Task: estimate the HSE result for the (010) surface of Sc2Te3 in Immm (14.4 Å film).
Answer: E_surf 0.28 J/m^2

Q: What does vdW-DF2 give for tetragonal FeGa4In in I4/mcm?
A: The E_form is 0.12 eV/atom.

Task: estimate the r²SCAN result for oP10-iron tetraboride.
Answer: calculated band gap 0.00 eV
In experiments on it, the band gap is 0 eV (a metal, no gap).

Q: What does PBEsol+DMFT give for tetragonal CoNi3 in P4/mmm?
A: The calculated band gap is 0.00 eV.